Calculated properties

When ScCoSi (Pnma) is measured, a = 6.401 Å (powder, Guinier X-ray diffraction, on the paper's own axes). According to DFT-LDA, ScCoSi (Pnma, no. 62) has a unit-cell parameter a of 6.345 Å, a b-axis length of 3.930 Å, a cell length c of 6.634 Å, a density of 5.299 g cm⁻³, a mean NN distance of 2.404 Å and a shortest interatomic distance of 2.282 Å.

At the SevenNet-l3i5+D3(BJ) (machine-learned potential) level, a substitutional F impurity at the O site (next to 1 Cu) in Cu2ScAlO4 (P-3m1, no. 164) (1 in 16) shows a substitutional energy of 0.25 eV.

According to GGA-PBEsol, Ru2CuAg (P2/m) has a near-Fermi-level density of states (DOS, window half-width ≈ 0.4 eV) of 1.171 states/eV per atom and a mixing energy relative to RuCu and RuAg in the R-3m structure of 27.61 meV/atom.

At the GGA-PBE level, a substitutional N impurity at the O site (site 2 of 3) in Ta2O5 (tantala) (Cmmm, no. 65) (3.33% N) shows a unit-cell parameter a of 3.878 Å, a b-axis length of 13.14 Å, a cell length c of 3.889 Å, a ⟨d_NN⟩ (dopant site, 3-fold coordination) of 2.090 Å and a per-atom volume change ΔV/V_0 of 0.404 %.

At the PBEsol+D3(BJ) level, wurtzite aluminum phosphide(11-20) (P6_3mc, no. 186) (11.7 Å film) (remark: doubtful: it includes the strain energy of another functional's geometry) shows a specific surface energy of 1.15 J m⁻².

According to GGA-PBEsol, Al substituting for Si in orthorhombic TiNiSi (Pnma) (1 in 8) has a unit-cell parameter a of 6.110 Å, a b-axis length of 3.640 Å, a cell length c of 6.977 Å, a ⟨d_NN⟩ (dopant site, 9-fold coordination) of 2.513 Å and a per-atom volume change ΔV/V_0 of 1.063 %.

As measured, GeP3 (R-3m) has a volume of 17.81 Å³/atom (diffraction). At the GGA-PBEsol level, GeP3 (germanium triphosphide) (R-3m, no. 166) shows an atomic volume of 17.1 A^3/atom.

At the GGA-PBEsol level, CoPt2Ni2 (Imm2, no. 44) shows a heat of formation of -0.03 eV atom⁻¹.

According to GGA-PBE, Mg2CdZnO4 (R3m, no. 160) has a unit-cell parameter a of 3.103 Å, a cell length c of 30.89 Å, a density of 5.616 g cm⁻³, a mean NN distance of 2.174 Å and a shortest interatomic distance of 2.131 Å.

According to RPBE, LiGaTe2 (lithium gallium telluride) (R3m, no. 160) (remark: doubtful: it includes the strain energy of another functional's geometry) has a heat of formation of -0.54 eV atom⁻¹.

At the GGA-PBEsol level, zinc-blende SnC (F-43m) shows a unit-cell parameter a of 5.034 Å, a density of 6.805 g cm⁻³, a mean NN distance of 2.180 Å and an avg. distance from C to its 4 NNs of 2.180 Å.

At the r2SCAN meta-GGA level, a substitutional Pb impurity at the Al site (site 2 of 2) in D022 niobium trialuminide (I4/mmm, no. 139) (1 in 27) (remark: doubtful: the average over energy may be far from the value at the Fermi level itself, and can even change the other way) shows a near-Fermi-level density of states (DOS, window half-width ≈ 0.4 eV) of 0.134 states/eV per atom.

In experiments on bulk GaAs (F-43m), the band gap is 1.42 eV (300 K). According to SCAN, zinc-blende gallium arsenide(110) (F-43m, no. 216) (16.1 Å film) has a computed direct gap E_g,dir of 1.127 eV.

Experimentally, PtSe2 (P-3m1) has a volume of 20.18 Å³/atom (diffraction). According to PBE+D3(BJ), 1T-platinum diselenide (P-3m1, no. 164) has an atomic volume of 19.8 A^3/atom.

At the DFT-LDA level, CrB-type ZrNi(010) (20.0 Å film) shows a near-Fermi-level density of states (DOS, window half-width ≈ 0.2 eV) of 0.873 states/eV per atom.

At the r2SCAN meta-GGA level, a substitutional Cd impurity at the Al site in NiAl (nickel monoaluminide) (R-3m, no. 166) (1 in 16) shows a near-Fermi-level density of states (DOS, window half-width ≈ 0.4 eV) of 0.480 states/eV per atom.

At the PBE+D3(BJ) level, an isolated sheet of Janus SnSSe (P3m1, no. 156) (3 layers) shows a cleavage energy E_cl of 0.36 J m⁻².

At the GGA-PBE level, In3GaN4 (Cm) shows a heat of formation of 0.02 eV atom⁻¹.

According to GGA-PBEsol, In2AlGaO6 (R3, no. 146) has a computed energy band gap of 1.78 eV.

At the GGA-PBEsol level, a neutral Cu vacancy (4-fold site) in SrCu2Sb2 (P4/nmm) (30-atom cell) shows a near-Fermi-level density of states (DOS, window half-width ≈ 0.4 eV) of 0.316 states/eV per atom.

At the GGA-PBE level, a substitutional Fe impurity at the Pt site in L10 PtPd (P4/mmm, no. 123) (under -0.75% of biaxial strain in the (001) plane, 25% Fe) shows a near-Fermi-level density of states (DOS, window half-width ≈ 0.4 eV) of 1.279 states/eV per atom, a degree of spin polarisation around E_F of -27.67 %, a net spin magnetisation per cell of 4.944 μB and a maximum spin magnetic moment on a single atom of 3.341 μB.

At the revPBE level, IrRh2Co9 (P-62m) (remark: doubtful: it includes the strain energy of another functional's geometry) shows a mixing energy relative to IrCo3 and RhCo3 in the P-6m2 structure of -2.863 meV/atom.

At the GGA-PBE level, a neutral Mo vacancy defect in cubic Laves phase HfMo2 (24-atom cell) shows a near-Fermi-level density of states (DOS, window half-width ≈ 0.4 eV) of 0.765 states/eV per atom.

According to SevenNet-0 (machine-learned potential), HfTa3Nb2N6 (Cm, no. 8) has a Hill shear modulus of 102.1 GPa, a Young's modulus E in the Hill approximation of 275.7 GPa and a maximum phonon frequency at Γ (simulation cell) of 605.3 cm⁻¹.